C8H6Se2 [P21/c] (at 1 GPa) was studied in LDA, where its reciprocal of the direction-averaged inverse hole effective mass equals 1.797 m₀.

Within SOGGA11, In4GaN5 [I-4] (+2.4% biaxial strain in the (001) plane) is found to have a volume per atom of 15 Å^3/atom.

In3GaTe2S2 [F222] (at 4.5 GPa) was studied in PBEsol (remark: doubtful: the k-mesh, or the interpolation on it, may be too coarse), where its volume per atom equals 23 Å^3/atom.

Within PBEsol, ZnHg5S2Te4 [P3m1] (constrained to the CdHg5S2Te4 lattice) is found to have an elastic modulus C44 of 13.96 GPa, a Poisson's ratio ν_H in the Hill approximation of 0.325, a longitudinal sound speed in the polycrystalline material of 2.884 km s⁻¹, a v_t (polycrystal) of 1.470 km s⁻¹ and a Debye temperature from elastic constants of 155.4 K.

LuBiK2F8 (lutetium bismuth potassium fluoride) [P4/mmm] was studied in SevenNet-0 (machine-learned potential), where its softest optical mode frequency at q = 0 (negative if unstable) equals 24.63 cm-1.

Within r2SCAN+D3(BJ), GeH3Cl [Cmc21] (under biaxial strain of +2% in the (001) plane) is found to have a calculated bandgap of 5.2 eV.

Within PBEsol, ZrRuSi (zirconium ruthenium silicide) [P-62m] (+3% uniaxial strain parallel to [11-20]) is found to have an index of refraction at 193 nm of 2.001 and an extinction coefficient at 193 nm of 1.977.

Within LDA, Fe6CGe2 [P-62m] is found to have a DOS within ~0.2 eV of E_F of 0.702 states/eV per atom, a spin polarization near the Fermi level of -70.14 % and a maximum local spin moment of 2.308 Bohr magnetons.

MgHg7S4Se4 [P3m1] was studied in PBEsol, where its volume per atom equals 27 Å^3/atom.

W2IrPtNi2 [P4mm] was studied in HSE06, where its enthalpy of formation equals 0.1 eV/atom.

C13H10N4O5 [C2] was studied in HSE06+D3, where its a-axis length equals 20.79 Å, its unit-cell parameter b equals 4.680 Å, its unit cell dimension c equals 6.720 Å, its ρ equals 1.596 g/cm³, its average nearest-neighbor distance equals 1.147 Å and its lattice angle β of the conventional cell equals 105.8 °. As measured, it has a = 20.95, b = 4.712, c = 6.715 Å (single crystal, single-crystal X-ray diffraction, on the paper's own axes).

Within PBEsol, Fe3Pt [Pm-3n] (spins parallel) is found to have a calculated bandgap of 0.0 eV.